First-principles data

formula  space group  method  remark  E$_f$ [eV/atom]  experiment
ordered Sb$_2$Se$_{1.5}$Te$_{1.5}$  No. 166  r²SCAN+D3(BJ)  -  -0.20  -
LiCu$_3$  No. 221  PET-MAD-S 1.6 (machine-learned potential)  -  -0.03  -
AgCuHgGeSe$_4$  No. 40  PET-OMat-S (machine-learned potential)  -  -0.16  -
SnZn$_3$Se$_4$  No. 139  LDA  doubtful: it includes the strain energy of another functional's geometry  -0.37  -
Bi$_{10}$Te$_3$  No. 166  rev-vdW-DF2  -  -0.09  -
AuRhS2  P2/c  HSE  -  -0.52  -
Tl2O2ClBr  Pmm2  MACE-MPA-0+D3(BJ) (machine-learned potential)  -  -0.89  -
Pt2Al  P63/mmc  PET-OMat-S (machine-learned potential)  -  -0.80  Pt2Al (Pmma): formation enthalpy = -264 kJ/mol (quoted from the de Boer 1988 and Pretorius 1991 compilations)
SrBaSb  No. 139  PET-MAD-S 1.6 (machine-learned potential)  -  -1.06  -
Rh$_3$Ag$_2$Cu$_2$  No. 107  GGA-PBEsol  -  0.14  -
Fe$_6$Sc$_2$N  No. 123  LDA  doubtful: it includes the strain energy of another functional's geometry  -0.27  -
Na3Li5MnO6  Cmc21  PBE+U  -  -1.86  -
NiMo  No. 221  LDA  -  0.27  -
Hf3Ru4Al  R-3m  r²SCAN  -  -0.85  -
Rb$_2$CsNbO$_4$  No. 39  LDA  doubtful: it includes the strain energy of another functional's geometry  -2.48  -
V$_4$Mn$_3$Ru  No. 47  r²SCAN  -  -0.19  -